formula; space group; functional; remark; result; experiment
AlZr3N2; P63/mmc; r2SCAN+rVV10; the magnetic order is undecided; "maximum atomic magnetic moment μ_max 0.08 μ_B; saturation magnetic polarisation Js 0.06 T; abs(P(EF)) 53 %; energy by which FM order is favored over the best competing order 3 meV per magnetic atom"; -
Ti3Mn; Fm-3m, No. 225; r2SCAN; -; "maximum atomic magnetic moment μ_max 3.39 μ_B; saturation magnetic polarisation Js 0.22 T; abs(P(EF)) 74 %"; -
Gd2Os; P-3m1; r2SCAN+rVV10; -; "maximum atomic magnetic moment μ_max 7.11 μ_B; saturation magnetic polarisation Js 0.00 T; abs(P(EF)) 0.00 %; energy by which FM order is favored over the best competing order -32 meV per magnetic atom"; -
CeIrGeO; P4/nmm, No. 129; r2SCAN; the magnetic order is undecided; "maximum atomic magnetic moment μ_max 0.69 μ_B; saturation magnetic polarisation Js 0.13 T; abs(P(EF)) 74 %; energy by which FM order is favored over the best competing order 4 meV per magnetic atom"; -
Pd8AgAu2; C2/m, No. 12; r2SCAN; the magnetic order is undecided; "maximum atomic magnetic moment μ_max 0.29 μ_B; saturation magnetic polarisation Js 0.13 T; abs(P(EF)) 47 %; energy by which FM order is favored over the best competing order 4 meV per magnetic atom"; -
Bi5S8; F-43m, No. 216; r2SCAN+rVV10; the magnetic order is undecided; "maximum atomic magnetic moment μ_max 0.11 μ_B; saturation magnetic polarisation Js 0.03 T; abs(P(EF)) 40 %"; -
Lu3SnO; Pm-3m; r2SCAN; the magnetic order is undecided; "maximum atomic magnetic moment μ_max 0.03 μ_B; saturation magnetic polarisation Js 0.05 T; abs(P(EF)) 3 %"; -
Mg2MnWO6; P21/c, No. 14; r2SCAN; -; "maximum atomic magnetic moment μ_max 3.96 μ_B; saturation magnetic polarisation Js 0.00 T; energy by which FM order is favored over the best competing order -16 meV per magnetic atom"; -
Gd2Zr2O7; Fd-3m; r2SCAN+rVV10; -; "maximum atomic magnetic moment μ_max 6.86 μ_B; saturation magnetic polarisation Js 0.00 T; energy by which FM order is favored over the best competing order -2 meV per magnetic atom"; -
Sc3MgAl; Cmcm, No. 63; r2SCAN; -; "maximum atomic magnetic moment μ_max 0.39 μ_B; saturation magnetic polarisation Js 0.10 T; abs(P(EF)) 1 %; energy by which FM order is favored over the best competing order 7 meV per magnetic atom"; -
CaNi(SO4)2; C2/m; r2SCAN+U; -; "maximum atomic magnetic moment μ_max 1.73 μ_B; saturation magnetic polarisation Js 0.00 T; energy by which FM order is favored over the best competing order -2 meV per magnetic atom"; -
K2NiF4-type Sr2FeO4; -; r2SCAN; the magnetic order is undecided; "maximum atomic magnetic moment μ_max 3.14 μ_B; saturation magnetic polarisation Js 0.49 T; abs(P(EF)) 35 %; energy by which FM order is favored over the best competing order 1 meV per magnetic atom"; ordered moment 3.5 μB (for Fe, the largest in a cycloid that falls to 1.9 μB, at 1.8 K, by neutron diffraction, on a powder)
Ba3NiO5; I4/mcm, No. 140; r2SCAN; -; "maximum atomic magnetic moment μ_max 1.93 μ_B; saturation magnetic polarisation Js 0.30 T; abs(P(EF)) 100 %; energy by which FM order is favored over the best competing order 7 meV per magnetic atom"; -
NaCa3RuO6; R-3c, No. 167; r2SCAN; -; "maximum atomic magnetic moment μ_max 1.55 μ_B; saturation magnetic polarisation Js 0.00 T; energy by which FM order is favored over the best competing order -30 meV per magnetic atom"; -
Zr2C; P-3m1; r2SCAN; -; "maximum atomic magnetic moment μ_max 0.08 μ_B; saturation magnetic polarisation Js 0.00 T; abs(P(EF)) 0.00 %; energy by which FM order is favored over the best competing order -12.6 meV per magnetic atom"; -
LaPr3Co8As8; P4/mmm, No. 123; r2SCAN; "4f moments left out; the magnetic order is undecided"; "maximum atomic magnetic moment μ_max 1.01 μ_B; saturation magnetic polarisation Js 0.00 T; abs(P(EF)) 0.00 %; energy by which FM order is favored over the best competing order -3 meV per magnetic atom"; -
Mg2NiO3; C2/m, No. 12; r2SCAN+U; -; "maximum atomic magnetic moment μ_max 1.69 μ_B; saturation magnetic polarisation Js 0.00 T; energy by which FM order is favored over the best competing order -2 meV per magnetic atom"; -
CaNiSi2O6; C2/c, No. 15; r2SCAN; -; "maximum atomic magnetic moment μ_max 1.69 μ_B; saturation magnetic polarisation Js 0.00 T; energy by which FM order is favored over the best competing order -3 meV per magnetic atom"; -
Ti8Nb2Os; C2/m; r2SCAN; the magnetic order is undecided; "maximum atomic magnetic moment μ_max 0.32 μ_B; saturation magnetic polarisation Js 0.00 T; abs(P(EF)) 0.00 %; energy by which FM order is favored over the best competing order -1 meV per magnetic atom"; -
Ca2Rh3; Cmce, No. 64; r2SCAN; the magnetic order is undecided; "maximum atomic magnetic moment μ_max 0.15 μ_B; saturation magnetic polarisation Js 0.03 T; abs(P(EF)) 22 %; energy by which FM order is favored over the best competing order 3 meV per magnetic atom"; -
Li3MnO3; P42/mnm; r2SCAN; -; "maximum atomic magnetic moment μ_max 3.02 μ_B; saturation magnetic polarisation Js 0.00 T; energy by which FM order is favored over the best competing order -96 meV per magnetic atom"; -
Na2NiTiO4; P2/m, No. 10; r2SCAN+U; -; "maximum atomic magnetic moment μ_max 1.68 μ_B; saturation magnetic polarisation Js 0.00 T; energy by which FM order is favored over the best competing order -4 meV per magnetic atom"; -
MoTe7S8O32; P1, No. 1; r2SCAN; the magnetic order is undecided; "maximum atomic magnetic moment μ_max 0.98 μ_B; saturation magnetic polarisation Js 0.03 T; energy by which FM order is favored over the best competing order 0.0 meV per magnetic atom"; -
TiPtGa; P63/mmc, No. 194; r2SCAN; -; "maximum atomic magnetic moment μ_max 0.42 μ_B; saturation magnetic polarisation Js 0.00 T; abs(P(EF)) 0.00 %; energy by which FM order is favored over the best competing order -5 meV per magnetic atom"; -
NiPTe3; C2/m; r2SCAN+rVV10; -; "maximum atomic magnetic moment μ_max 1.08 μ_B; saturation magnetic polarisation Js 0.00 T; energy by which FM order is favored over the best competing order -88 meV per magnetic atom"; -
WMnP2; P21/m, No. 11; r2SCAN; -; "maximum atomic magnetic moment μ_max 2.99 μ_B; saturation magnetic polarisation Js 0.00 T; abs(P(EF)) 0.00 %; energy by which FM order is favored over the best competing order -89 meV per magnetic atom"; -
UTi4N4; I4/m, No. 87; r2SCAN; -; "maximum atomic magnetic moment μ_max 1.55 μ_B; energy by which FM order is favored over the best competing order -11 meV per magnetic atom"; -
Zr4CoNi; I422, No. 97; r2SCAN; -; "maximum atomic magnetic moment μ_max 0.68 μ_B; saturation magnetic polarisation Js 0.00 T; abs(P(EF)) 0.00 %; energy by which FM order is favored over the best competing order -8 meV per magnetic atom"; -
NdCo12B6; R-3m, No. 166; r2SCAN; 4f moments left out; "maximum atomic magnetic moment μ_max 1.35 μ_B; saturation magnetic polarisation Js 0.60 T; abs(P(EF)) 28 %; energy by which FM order is favored over the best competing order 8 meV per magnetic atom"; saturation moment per atom 0.432 μB (4 K, at 2 T)
MnFeAl; Pmmm, No. 47; r2SCAN; -; "maximum atomic magnetic moment μ_max 3.42 μ_B; saturation magnetic polarisation Js 1.65 T; abs(P(EF)) 29 %; energy by which FM order is favored over the best competing order 7 meV per magnetic atom"; -
Ni8Si; I4/mmm; PBEsol; -; "maximum atomic magnetic moment μ_max 0.36 μ_B; saturation magnetic polarisation Js 0.31 T; abs(P(EF)) 52 %; energy by which FM order is favored over the best competing order 6 meV per magnetic atom"; -
GaMoO4; I41md, No. 109; r2SCAN+U+rVV10; -; "maximum atomic magnetic moment μ_max 0.54 μ_B; saturation magnetic polarisation Js 0.00 T; energy by which FM order is favored over the best competing order -10 meV per magnetic atom"; -